Calculated properties

According to DFT-HSE06, the (001) monoclinic Pd3PtGe2 surface in C2/c (5.7 Å film) has a D(E) averaged from about 0.2 eV below to about 0.2 eV above EF of 0.412 states/eV per atom.

According to DFT-r2SCAN, the (11-20) rhombohedral ordered Mg0.2Cd0.8S0.4Te0.6 surface in R3m (8.8 Å film) has an ionization potential (IP) of 5.81 eV.

At the DFT-HSE06 level, orthorhombic CdPbTa2O7 in Imma shows a volume per atom of 13.4 Å^3/atom.

At the DFT-r2SCAN level, the point defect In_Pd (next to 3 Al and 8 Mg) in hexagonal ordered Mg2PdGa0.5Al0.5 in P-6m2 (1 in 8) (remark: doubtful) shows a substitution energy of 2.10 eV.

According to HISS, tetragonal LiAgUF8 in I-4m2 (remark: doubtful: the cell and its end members may not have kept one structure) has an excess enthalpy over a mechanical mixture of I4/mmm Ag2UF8 and I4/mmm Li2UF8 of 27.84 meV atom⁻¹.

At the DFT-HSE06 level, tetragonal ordered Ba0.25Ca0.75MgPH in I4mm shows an excess enthalpy over a mechanical mixture of P4/nmm BaMgPH and P4/nmm CaMgPH of 11.99 meV atom⁻¹.

According to DFT-r2SCAN, K substituting for Sr in Sr2Pt3AgSb4 in C222 (1 in 6) has a substitution energy of 1.64 eV.

According to DFT-r2SCAN, a neutral Ge vacancy (site 2 of 2) in La8Ge5Te in I-4 (28-atom cell) has a mean radial displacement of the defect's first coordination shell (positive outward) of 0.077 Å and a largest atomic shift in the host crystal of 0.139 Å.

At the DFT-HSE06 level, a neutral S vacancy (next to 3 Bi and 3 Pb) in Pb2Bi2S3Po2 in P-3m1 (36-atom cell, from the pure elements) (remark: doubtful: it includes the strain energy of another functional's geometry) shows a formation energy E_f of 2.08 eV.

At the DFT-r2SCAN level, the (100) orthorhombic RbTl2F7 surface in Cmmm (3.4 Å film) shows an electron affinity of 6.56 eV.

According to PET-OMat-S (machine-learned potential), trigonal V4Au2CN in P-3m1 has a formation energy per atom of -0.56 eV atom⁻¹.

According to DFT-r2SCAN, the neutral point defect Al_Ni in tetragonal Ni2ZnAl2 in P4/mbm (30-atom cell, from the pure elements) has a formation energy E_f of 1.87 eV.

According to rSCAN, a sheet of InGeTe3 has an ionization potential (IP) of 5.60 eV.

According to DFT-r2SCAN, monoclinic VH4O2Cl2 in C2/m (remark: not the ground state) has a volume per atom of 12.6 Å^3/atom.

At the DFT-r2SCAN level, the neutral point defect Al_B in rhombohedral Ga2Al3BN6 in R3 (48-atom cell, from the pure elements) shows a formation energy E_f of -1.79 eV.

According to DFT-HSE06, the (11-20) trigonal GaB3N3P surface in P3m1 (4.3 Å film) has a mean distance to the closest neighbouring atom of 1.586 Å, a height difference between the highest and lowest nuclei in the film of 3.548 Å and a closest atom–atom distance of 1.411 Å.

According to HISS+SOC, the (11-20) surface of BaTlAs in P3m1 (11.5 Å film) (remark: doubtful: it includes the strain energy of another functional's geometry) has a surface energy of 0.45 J m-2.

At the PBEsol+DMFT level, a neutral Sn interstitial in Cu2FeSnS4 in P-42m (32-atom cell) shows a largest persistent d-electron local moment in the paramagnet of 3.144 Bohr magnetons and a highest instantaneous on-site magnetic moment of the d electrons of 3.243 Bohr magnetons.

According to DFT-HSE06, the (001) facet of monoclinic rubidium tetrabromoaurate(III) in P2_1/c (17.5 Å film) has a mean distance to the closest neighbouring atom of 2.638 Å, a height difference between the highest and lowest nuclei in the film of 16.67 Å and a closest atom–atom distance of 2.433 Å.

According to DFT-r2SCAN, the neutral point defect Si_Ge in tetragonal ordered Sn0.5Ge2Si0.5N4 in I-4 (28-atom cell, from the pure elements) has a formation energy E_f of -2.42 eV.

At the PET-OMat-S (machine-learned potential) level, cubic Sc3Ga in Pm-3m shows a formation energy per atom of -0.31 eV atom⁻¹.

According to r2SCAN+D3(BJ), monoclinic NbTe3 in P2_1/m has a D(E) averaged from about 0.4 eV below to about 0.4 eV above EF of 0.449 states/eV per atom.

At the DFT (LDA) level, the (110) tetragonal TiRuRhZn surface in P4mm (6.5 Å film) (remark: doubtful: it includes the strain energy of another functional's geometry) shows a surface energy of 2.66 J m-2.

At the r2SCAN+SOC level, the neutral point defect V_Pt (11-fold site) in tetragonal Pt5AlSn in P4/mmm (28-atom cell) shows a D(E) averaged from about 0.4 eV below to about 0.4 eV above EF of 0.464 states/eV per atom.

According to DFT-HSE06, the (10-11) surface of SrO in P63/mmc (6.0 Å film) has a mean distance to the closest neighbouring atom of 2.310 Å, a height difference between the highest and lowest nuclei in the film of 4.698 Å and a closest atom–atom distance of 2.277 Å.

Measurements on Co (cubic close-packed (fcc), nanocrystalline, Fm-3m) find an ordered moment of 1.8 μB (film, 21.6 nm, for Co, 300 K, SQUID magnetometry). At the TM level, fcc cobalt metal shows a D(E) averaged from about 0.2 eV below to about 0.2 eV above EF of 1.032 states/eV per atom, a mean magnitude of the group velocity on the Fermi surface of 4.090 10⁵ m/s, a spin polarization around the Fermi energy of -72.49 % and a maximum local spin moment of 1.695 Bohr magnetons.

At the DFT-PBEsol level, tetragonal Pb2HfRuO6 in I4/m shows a D(E) averaged from about 0.4 eV below to about 0.4 eV above EF of 0.320 states/eV per atom, a spin polarization around the Fermi energy of -58.00 % and a maximum local spin moment of 1.150 Bohr magnetons.

According to PBEsol+DMFT, orthorhombic TiWGe2Si2 in F222 has a largest persistent d-electron local moment in the paramagnet of 0.090 Bohr magnetons, a highest instantaneous on-site magnetic moment of the d electrons of 1.633 Bohr magnetons and a quasiparticle mass renormalization of 1.064.

According to DFT-HSE06, a (001) slab of Ag2Cu3Al (about 13 Å thick (on the ordered crystal's own axes), with Pt for the outermost Ag) has a D(E) averaged from about 0.2 eV below to about 0.2 eV above EF of 0.256 states/eV per atom.

According to DFT-PBEsol, the (11-20) rhombohedral RbSbTe2 surface in R3m (4.4 Å film) has a mean distance to the closest neighbouring atom of 2.966 Å, a height difference between the highest and lowest nuclei in the film of 2.762 Å and a closest atom–atom distance of 2.761 Å.

According to DFT (LDA), the (110) tetragonal MoRuAl surface in I4mm (4.2 Å film) has an E_vac − EF of 4.88 eV.

At the BLYP level, Br substituting for Cu in CuBC4N4 in P-43m (1 in 4) (remark: doubtful: it includes the strain energy of another functional's geometry) shows a substitution energy of 3.16 eV.